DFT results

PBE+U run on Ni3PO4F3 (R3) finished: magnetic moment = 0.00 μB/atom
CHGNet 0.3.0 (machine-learned potential) run on HfNbO4 (R-3m), uniaxial [0001] strain of +3.6% finished: cell volume per atom = 10.9 A^3/atom
PET-MAD-S 1.6 (machine-learned potential) run on TaSnS3Se, sheet, +1% biaxial strain in its plane finished: strain-induced change in total energy = 1.760 meV atom⁻¹, average in-plane stress (tensile positive) = 0.711 N/m
HSE06 hybrid DFT run on BiMn2ScO6 (R3), -0.8% biaxial strain in the (0001) plane finished: magnetic moment = 0.80 μB/atom
DFT-LDA run on ZrTi2VSi4 (Pmmm) finished: cell volume per atom = 14.2 A^3/atom
MACE-MPA-0 (machine-learned potential) run on ordered AuAl1.25Ga0.75 (P-43m) finished: ΔH_f = -0.35 eV/atom
DFT-LDA run on NbW3S8 (P-6m2), biaxially strained by -3% in the (0001) plane, cell otherwise fixed finished: D(E) averaged from about 0.4 eV below to about 0.4 eV above E_F = 0.191 states/eV per atom, strain-induced change in total energy = 32.22 meV atom⁻¹, average in-plane stress (σ_xx + σ_yy)/2 (tensile > 0) = -10.65 GPa
DFT (PBEsol) run on FeCoB2 (P21/m), +2.4% shear strain between [100] and [010] finished: D(E) averaged from about 0.2 eV below to about 0.2 eV above E_F = 0.666 states/eV per atom, spin polarization P close to the Fermi level = -67.10 %, maximum spin magnetic moment on a single atom = 0.978 Bohr magnetons, strain-induced change in total energy = 2.675 meV atom⁻¹, stress in shear = 4.735 GPa
r2SCAN meta-GGA run on SrCu2O2 (I4_1/amd), (110)-plane biaxial strain: +1% finished: unit-cell parameter a = 5.450 Å, lattice parameter c = 9.941 Å, density = 5.552 g/cm^3, mean nearest-neighbour distance = 1.973 Å, shortest bond length from O to its first coordination sphere = 1.846 Å, largest O–ligand distance in the first coordination shell = 1.846 Å [lab value: unstrained SrCu2O2 (I41/amd): a = 5.48 Å (single crystal, X-ray diffraction), density 5.54 g/cm³ (single crystal, X-ray density, X-ray diffraction)]
DFT (PBE) run on praseodymium nitride (Fm-3m) finished: unit-cell parameter a = 5.070 Å, density = 7.895 g/cm^3, mean nearest-neighbour distance = 2.535 Å [lab value: a = 5.15 Å (diffraction), density 7.46 g/cm³ (cubic, 298 K)]
HSE06@PBE run on Bi3SbTe6, atomically thin sheet, uniaxial strain of +2% parallel to the shortest primitive vector finished: calculated E_g (direct) = 1.542 eV
Stillinger-Weber (force field) run on ordered Cd0.75Zn0.25S (P-43m), cell parameters taken from Cd3ZnSe4 finished: Voigt–Reuss–Hill shear modulus = 36.20 GPa, Hill Young's modulus E_H = 86.84 GPa, c11 = 87.60 GPa, c12 = 28.44 GPa, c44 = 41.44 GPa, ν_H = 0.200
r2SCAN meta-GGA run on InGa4AlSb6 (P3m1) finished: density = 5.306 g/cm^3, mean nearest-neighbour distance = 2.677 Å, unit-cell parameter a = 4.379 Å, lattice parameter c = 21.70 Å, average distance from the Sb site to its 4 nearest neighbors = 2.693 Å
DFT (PBEsol) run on MgCdZn2O4 (P3m1), +2.25% uniaxial strain along [11-20], other dimensions held finished: electron effective mass m* = 0.14 mₑ
WC run on SnZnSeTe (P3m1) (remark: doubtful: the gap is so narrow that the bands may be inverted) finished: electron effective mass m* = 0.30 mₑ
DFT (PBE) run on FeCrO3 (R32) finished: magnetic moment = 0.00 μB/atom